Simulation summary

(11-20)-oriented hexagonal antiperovskite Ba3NSb surface, 11.4 Å film; PBE; calculated minimum direct band gap 0.233 eV
NbAs2 in No. 12; PBE (remark: doubtful: it includes the strain energy of another functional's geometry); ΔH_f -0.5 eV/atom
RuZrBa2O6 in No. 123, Cs atom occupying a Ba lattice site (CsBa), 1 in 8; r²SCAN; a-axis lattice constant 4.134 Å; cell length c 8.187 Å; average of the 12 shortest interatomic distances from the doping site 3.004 Å; change in average atomic volume 0.547 %
(010)-oriented CaC2-II surface, 8.2 Å film; r²SCAN; specific surface energy 0.9 J/m2
NiFeB2 in No. 26; PET-OMat-S (machine-learned potential) (remark: doubtful: the cell and its end members may not have kept one structure); E_mix (ref. FeB and NiB, both Pnma) -2.388 meV per atom
monoclinic InSe, isolated sheet, 2 layers; PBE+D3; directionally averaged hole effective mass (harmonic mean) 4.663 m_e
W6Mo in C2/m, (110) surface, 4.3 Å film; PBEsol; density of states within about 0.2 eV of the Fermi energy 0.971 states/eV per atom
2H-WSSe in P63mc; LDA; calculated bandgap 0.9 eV [measured: WSSe (P3m1): optical gap 1.84 eV (film, 1 layer, photoluminescence band centre)]
NiRuGe4 in No. 166, neutral Ni-site vacancy (VNi), 24-atom cell; revPBE; density of states within about 0.4 eV of the Fermi energy 0.528 states/eV per atom
NbTa2TiC4 in No. 160, Mg atom occupying a Ti lattice site (MgTi), 1 in 4; PBE; ΔE_sub 3.0 eV
Zr3Si3N8 in No. 146; PBEsol; B_0 159 GPa
(010)-oriented BiSbSeTe2 surface in No. 8, 6.4 Å film; PBEsol; electron affinity 4.4 eV
GaAlP2 in R3m, (11-20) surface, 9.6 Å film; HSEsol; E_vac − E_VBM 6.0 eV
In4Se3S in No. 12, isolated sheet, 2 layers; r2SCAN+D4; electron affinity 4.4 eV
Ba2SrSn3O9 in P-3m1; PBE+D3(BJ); atomic volume 14 Å3/atom
MoWS2Se2 in No. 6, As atom occupying a Se lattice site (AsSe) (site 1 of 4), 1 in 8; PBE+D3(BJ); ΔE_sub 1.4 eV